First-principles data

formula & space group & system & functional & remark & result & observed \\
\hline
A-type Y$_2$O$_3$(11-20) surface & - & 5.5 Å film & SevenNet-0 (machine-learned potential) & - & surface energy per unit area 1.4 J/m2 & Y2O3 (cubic, Ia-3): mean surface energy 1.66 J/m² (surface enthalpy) \\
Y3AlN4 & R-3m & - & DFT-PBE & - & computed bandgap 0.4 eV & - \\
In$_2$TeS(1 0 0) surface & #31 & 8.4 Å film & LAK & - & E$_{vac}$ − E$_{VBM}$ 5.5 eV & - \\
GaN & #119 & carbon substituting for nitrogen, under -2.4% of biaxial strain in the (001) plane, 1 in 16 & DFT-PBEsol & - & a 3.103 Å; c lattice constant 4.641 Å; mean dopant–neighbour distance over the 4 closest atoms 1.940 Å; per-atom volume change ΔV/V$_0$ 0.599 % & - \\
HfZrCN & #160 & neutral vacancy on the zirconium sublattice, 28-atom cell & DFT-PBEsol & - & density of states within about 0.4 eV of the Fermi energy 0.169 states/eV per atom & - \\
CdZnS$_2$(11-20) surface & #160 & 3.9 Å film & DFT-PBEsol & - & computed smallest valence-to-conduction band gap at the same k-point 2.382 eV & - \\
HfTiSe$_4$ & #164 & - & optB88-vdW & - & density of states within about 0.4 eV of the Fermi energy 0.260 states/eV per atom; shear modulus (VRH average) 23.49 GPa; Hill Young's modulus E$_H$ 57.82 GPa; elastic modulus C$_{11}$ 118.9 GPa; elastic modulus C$_{12}$ 26.75 GPa; elastic modulus C$_{13}$ 11.75 GPa & - \\
BeZnSTe & Cm & (010) surface, 7.7 Å film & DFT-PBEsol & - & surface energy per unit area 0.4 J/m2 & - \\
GaTaC$_2$(11-20) surface & #160 & 5.2 Å film & DFT-PBEsol & doubtful: the gap is so narrow that the bands may be crossed or inverted & computed bandgap 0.1 eV & - \\
1T-HfSe2 & P-3m1 & sheet, 2 layers & DFT-PBE & - & E$_{vac}$ − E$_{VBM}$ 5.4 eV & - \\
B2 CoFe & - & ruthenium substituting for cobalt, 25% Ru & DFT-PBE & - & density of states within about 0.4 eV of the Fermi energy 0.760 states/eV per atom; degree of spin polarisation around E$_F$ -34.46 %; net spin magnetic moment per cell 17.6 μB; largest atomic spin magnetic moment 2.841 μB & - \\
ZrSeTe & #160 & - & DFT-PBE & doubtful & density of states within about 0.2 eV of the Fermi energy 0.275 states/eV per atom & - \\
FeNiB(0 1 0) surface & #46 & 10.0 Å film & MACE-MPA-0 (machine-learned potential) & - & surface energy per unit area 3.0 J/m2 & - \\
Pb$_3$Se$_2$Te(1 1 0) surface & #139 & 9.3 Å film & PBE0@PBE & - & computed smallest valence-to-conduction band gap at the same k-point 1.663 eV & - \\
wurtzite InN(11-20) surface & - & 3.6 Å film & PW91 & - & computed bandgap 1.1 eV & bulk InN (P63mc): band gap 0.7 eV (photoluminescence) \\
TiCd & P4/nmm & - & DFT-PBEsol & - & density of states within about 0.2 eV of the Fermi energy 0.612 states/eV per atom; mean Fermi speed 3.565 10⁵ m/s & - \\